DFT results

Within DFT-LDA, CaMg2Au2 (space group I4/mmm) is found to have a ΔHf of -0.64 eV atom⁻¹. Hf2BiN (space group P63/mmc) was studied in PET-OMat-S (machine-learned potential) (remark: doubtful: it relaxed to a cell whose proportions differ from the given one's by over 8%), where its stiffness matrix element C44 equals 31.73 GPa, its isotropic Poisson ratio (VRH) equals 0.386, its aggregate compressional wave velocity VP equals 3.646 km s⁻¹, its polycrystalline shear wave velocity equals 1.574 km s⁻¹ and its Debye temperature derived from elastic moduli equals 202.6 K. Within MACE-MPA-0+D3(BJ) (machine-learned potential), In4SiGe3O14 (space group P1) (remark: doubtful: the cell and its end members may not have kept one structure) is found to have an E_mix (ref. In2Si2O7 and In2Ge2O7, both P21/c) of 3.156 meV atom⁻¹. MgGeN2 (space group I-42d) was studied in WC, where its theoretical E_gap equals 2.43 eV. Experiment gives MgGeN2 (Pna21) a band gap of 4.28 eV (film, optical transmittance). CrB-type VB (space group Cmcm) (-0.8% uniaxial strain along [010]) was studied in HSE, where its average volume per atom equals 8.8 Å^3/atom. When unstrained VB (Cmcm) is measured, the volume is 9.16 Å³/atom (295 K, diffraction). Te2SeSO8 (space group Cm) was studied in B1WC, where its theoretical E_gap equals 4.19 eV. Within r²SCAN+rVV10+SOC, 1T-MnSe2 (+0.75% biaxial strain in the (0001) plane) is found to have a total magnetic moment per atom of 1.02 μ_B/atom. Measurements on MnSe2 (P-3m1) find a saturation moment per atom of 1.3 μB (monolayer, film, approximate, MBE-grown on GaSe-seeded GaAs). Within GGA-PBEsol, MgHg2Se3 (space group P63mc) is found to have an average volume per atom of 28.0 Å^3/atom. Within HSE06+D3(BJ), ZnN2F2 (space group C2/m) (at 2 GPa) is found to have an average volume per atom of 13.1 Å^3/atom. K2PdF3Cl (space group Amm2) was studied in r²SCAN, where its ΔHf equals -2.20 eV atom⁻¹. Within SevenNet-l3i5 (machine-learned potential), SC16 GaAs (+1% uniaxial strain along [001]) is found to have a lowest zone-center optical phonon frequency (negative if imaginary) of 59.39 cm⁻¹. Zr3Te2Se (space group R32) was studied in HISS, where its average volume per atom equals 22.4 Å^3/atom.